DFT results

1. Mg₂PN₃ (Cmc2₁): DFT-LDA calculated band gap 3.9 eV [expt.: optical gap 5.0 eV (at an unstated temperature, by diffuse reflectance spectroscopy)]
2. B₅N₃PAs (Imm2), under biaxial strain of +3% in the (100) plane: r2SCAN meta-GGA calculated band gap 0.5 eV
3. ScFBrI (R3m): vdW-DF-C09 calculated band gap 1.5 eV
4. Mg₃Zn₂HgS₆ (P3m1): B3PW91 calculated band gap 2.6 eV
5. HfTaTi₂N₄ (I4/mmm), lattice parameters set to HfZrTi₂N₄ values: HSE06 hybrid DFT calculated band gap 0.0 eV
6. InSb₂S (P1̄), lattice parameters set to InSb₂Se values: HSE06 hybrid DFT calculated band gap 0.9 eV
7. Co2MnIn (Fm-3m): HSE06 hybrid DFT calculated band gap 0.0 eV
8. KLiMgSe₂ (I4̄m2): QSGW calculated band gap 4.6 eV
9. YMnRuGe₂ (F222): HSE06 hybrid DFT calculated band gap 0.0 eV
10. Mg₃HfTi₂N₆ (C2/m): r2SCAN meta-GGA calculated band gap 0.9 eV
11. Ga₆N₂PAs₃ (P3m1): HSE06 hybrid DFT calculated band gap 0.0 eV
12. Zn₆HfO₈ (Fm3̄m): HSE06 hybrid DFT calculated band gap 2.9 eV
13. Co₂Al₂Si (C2/m): HSE06 hybrid DFT calculated band gap 0.0 eV
14. SnPbBe2SeTe3 (Pm): HSE06 hybrid DFT calculated band gap 0.5 eV
15. Ti₃AuN (Pm3̄m), under biaxial strain of +3% in the (001) plane: HSE06 hybrid DFT calculated band gap 0.0 eV
16. MgZnGe2P4 (I-4): HSE12s calculated band gap 2.1 eV
17. Ti₂HfNbC₄ (P4mm): HISS calculated band gap 0.0 eV
18. Ir₄NiSi₂ (R3̄m), under biaxial strain of +4.5% in the (0001) plane: PBEsol+DMFT calculated band gap 0.0 eV
19. AgCd₂InSe₄ (Cm): HSE06 hybrid DFT calculated band gap 0.7 eV
20. Al₂O₃ (Cmc2₁), under biaxial strain of +3% in the (001) plane: HSE06 hybrid DFT calculated band gap 5.7 eV [expt.: unstrained Al2O3 (phase not stated): band gap 8.8 eV]
21. NaAgYInI₆ (R3), under biaxial strain of -2% in the (0001) plane: MN15 calculated band gap 4.7 eV
22. MgZnHg4Se4Te2 (Cm): WC calculated band gap 0.0 eV
23. ZrRuCl₆ (P31m): HSE06 hybrid DFT calculated band gap 3.0 eV
24. Al₄P₃As (P4̄m2), under biaxial strain of +1% in the (001) plane: HSE06 hybrid DFT calculated band gap 2.1 eV